First-principles data

Formula  Symmetry  System  Functional  Remark  Result  expt.
zinc-blende AlAs  F-43m  -2.4% biaxial strain in the (110) plane  GFN1-xTB (tight binding)  -  cell volume per atom 21.1 Å^3/atom  unstrained AlAs (F-43m): volume 22.67 Å³/atom (diffraction)
NaCl-type barium sulfide  -  under 1.5 GPa pressure  PBEsol0  -  calculated minimum vertical band gap 3.735 eV  BaS (NaCl structure, Fm-3m) at ambient pressure: smallest direct gap 3.94 eV (2 K, at X)
antifluorite rubidium selenide  -  under 2 GPa pressure  GW (G0W0 from PBEsol)  -  calculated band-gap energy 3.55 eV  -
LiNa$_{2}$S$_{6}$Y$_{3}$  C2/m  -  LDA  -  cell volume per atom 20.5 Å^3/atom  -
AlSb  F-43m  +4.5% biaxial strain in the (001) plane  PBE+SOC  -  strain energy 27.18 meV atom⁻¹; average in-plane stress (σ$_{xx}$ + σ$_{yy}$)/2 (tensile > 0) 3.061 GPa  -
zinc blende cadmium sulphide  -  under uniaxial strain of +1.2% in the [111] direction  GGA-PBEsol  -  cell volume per atom 24.9 Å^3/atom  unstrained CdS (F-43m): volume 24.81 Å³/atom (diffraction)
tin antimonide (SnSb)  Fm$\bar{3}$m  with the lattice vectors of SnAs  PET-OMat-S (machine-learned potential)  -  bulk elastic modulus 122 GPa  -
rock-salt TiC  Fm-3m  -  r²SCAN  -  EPC constant λ 0.207; mean free path of electrons at 300 K 23.19 nm  -
rhombohedral aluminum carbide  -  ε = +2.4% along [0001], all other strain components zero  HSE  -  calculated band-gap energy 2.14 eV  unstrained Al4C3 (R-3m): band gap 2.0 eV (approximate value)
ScTlSe2  R-3m  -  PBEsol+SOC  -  calculated minimum vertical band gap 1.028 eV  -
A7 antimony  -  -  GGA-PBEsol  doubtful  DOS within ~0.2 eV of E$_{F}$ 0.087 states/eV per atom  -
zinc blende beryllium selenide  -  -  GGA-PBE  -  C$_{44}$ 65.89 GPa; polycrystalline Poisson's ratio ν (Hill average) 0.214; polycrystalline longitudinal sound velocity 5.907 km s⁻¹; transverse sound velocity v$_{t}$ of the polycrystalline aggregate 3.562 km s⁻¹; Debye temperature from elastic constants 452.9 K  -
GaN$_{4}$Y$_{3}$  P$\bar{4}$m2  -  B3LYP  -  calculated minimum vertical band gap 3.251 eV  -
NTaW  P3m1  -  AM05  -  DOS within ~0.2 eV of E$_{F}$ 0.563 states/eV per atom; average v$_{F}$ 6.411 10⁵ m/s  -
HgMg2S3  P3m1  -  LDA  -  formation energy from the elements -1.09 eV atom⁻¹  -
rock salt zirconium nitride  -  under 10 GPa pressure  LDA  -  C$_{44}$ 127.1 GPa; polycrystalline Poisson's ratio ν (Hill average) 0.269; polycrystalline longitudinal sound velocity 8.511 km s⁻¹; transverse sound velocity v$_{t}$ of the polycrystalline aggregate 4.786 km s⁻¹; Debye temperature from elastic constants 708.5 K  ZrN (Fm-3m) at ambient pressure: C44 138 GPa (295 K, neutron scattering), Poisson's ratio 0.26, Debye temperature 515 K (calorimetric)